formula  space group  case  experiment  functional  remark  result
DyMoO4  I41/a  -  -  r2SCAN  -  D_calc 7.21 g/cm^3; signed distance to the hull of all other phases (positive above) 30 meV/atom
HgAu2Pd  No. 123  -  -  r2SCAN  -  formation energy -0.1 eV per atom
Ga3Pd2Y  No. 191  -  -  LDA  -  net spin moment 0.0 Bohr magnetons per atom
K3P5N6F10  No. 148  -  -  r2SCAN  -  calculated energy gap 5.3 eV
NaZrO(BO3)  Pnma  -  -  r2SCAN  without LO-TO splitting  top zone-centre optical mode 1346 cm⁻¹
ilmenite sodium antimonate  No. 148  gap: HSE06, wavelength: 589, thickness: 500  refractive index = 1.75 (powder, commercial grade, about 95% pure), size of the birefringence = 0.21 (at 589 nm, optically negative, rotary compensator)  an independent-particle absorption spectrum (r²SCAN, shifted to HSE06's gap)  -  calculated absorption onset offset E_onset − Eg 0.41 eV; optical constant n at 589 nm 1.78; birefringence at 589 nm 0.060
Nb2Hg2O7  No. 46  -  -  r2SCAN  without LO-TO splitting  top zone-centre optical mode 878 cm⁻¹
Cu2PdNiSr4  No. 6  -  -  r2SCAN  -  net spin moment 0.0 Bohr magnetons per atom
breithauptite (NiSb)  P63/mmc  compare: elements  volume = 17.22 Å³/atom (diffraction), formation enthalpy = -66.2 kJ/mol (γ)  PBE  -  equilibrium volume V0 (GGA-PBE) 17.65 Å^3/atom; energy of formation calculated with the PBE functional -0.259 eV per atom
SnF2  Fdd2  -  -  DD-r²SCANH with spin-orbit coupling  -  DD-r²SCANH Eg(min. direct) − Eg(fundamental) 0.51 eV
In2S3 (indium(III) sulfide)  No. 164  -  In2S3 (β, I41/amd): band gap = 2.0 eV (direct)  HSE06  -  calculated energy gap 1.5 eV
Li2Pt  P-3m1  -  -  r2SCAN  -  net spin moment 0.0 Bohr magnetons per atom
Sn2KRbO3  No. 166  temperature: 300, carriers: holes, doping: 19  -  r2SCAN  -  hole mobility μh at 300 K along the second-highest-mobility axis (AMSET) 40 cm² V⁻¹ s⁻¹; POP share of the total hole scattering rate at 300 K (pure crystal) 100 %; μh (p = 10¹⁹ cm⁻³, 300 K, AMSET) 103 cm² V⁻¹ s⁻¹; σ (p = 10¹⁹ cm⁻³, 300 K, AMSET) 166 S/cm; dimensionless figure of merit at 300 K, optimized over hole concentration, for an assumed phonon thermal conductivity 0.08; deformation potential constant for holes 0.4 eV
HgBr2 (mercuric bromide)  No. 60  -  HgBr2 (Cmc21): density = 6.05 g/cm³ (298 K), cohesive energy = 109.1 kcal/mol (298 K)  r²SCAN+rVV10  -  D_calc 6.22 g/cm^3; signed distance to the hull of all other phases (positive above) 26 meV/atom; cohesive energy 1.75 eV per atom
CdNa4Sb2  No. 166  -  -  r²SCAN+rVV10  -  lowest optical phonon frequency at Γ 19 cm⁻¹; frequency of the highest optical mode at the Γ point (LO–TO splitting included) 234 cm⁻¹
WHfLi2O6  No. 146  -  -  r2SCAN  -  atomic volume 11 Å^3/atom